[r2SCAN] Sc2OsZn (Fm-3m): G = 51 GPa, elastic modulus (E) = 136 GPa
[r2SCAN] orthorhombic TiCuGe (Pnma): density ρ = 7.09 g/cm^3, energy relative to competing phases = 22 meV atom⁻¹, cohesive energy (E_coh) = 4.61 eV per atom, Fermi-level density of states = 0.59 per eV per atom
[r2SCAN] monoclinic Sc5SiTe5 (C2/m): bulk modulus K = 58 GPa
[r2SCAN] tetragonal La5CS4 (I4/m), (001) surface (remark: on (001), next to La, at a higher saddle than the lowest, with the bond at 1.18 Å): r2SCAN TS energy for N2 dissociation relative to the gas-phase molecule and clean surface = -0.14 eV
[r2SCAN] hexagonal strontium stannate (P6_3/mmc), (10-10) surface: depth of the conduction band minimum below the vacuum level in semilocal DFT = 3.79 eV, ionisation energy I at the semilocal level = 5.65 eV; vs measured: SrSnO3 (Pnma): ionisation energy 7.923 eV (film, 11 nm, in situ UPS)
[r2SCAN] tetragonal PrCu2Ge2 (I4/mmm): ΔHf = -0.58 eV per atom
[HSE06] tetragonal Ag2SiP2 (I-42d): computed band gap Eg = 0.63 eV
[r2SCAN] monoclinic CaLaCoNbO6 (Pc): degree of elongation of the equilibrium particle shape = 1.06
[r²SCAN+rVV10] orthorhombic Y2GeAs (Cmcm), (010) surface: electron work function = 3.90 eV
[HSE06] rhombohedral magnesium zirconate (R3c): computed direct gap Eg^dir = 6.46 eV, computed SOC-corrected band gap = 6.44 eV
[r2SCAN] rhombohedral SmGeO (R-3m): atomic volume = 18.7 Å3/atom
[r²SCAN+rVV10] monoclinic Ca8Ga2Al (C2/m): density ρ = 2.38 g/cm^3, energy relative to competing phases = 6 meV atom⁻¹, cohesive energy (E_coh) = 2.79 eV per atom, Fermi-level density of states = 0.28 per eV per atom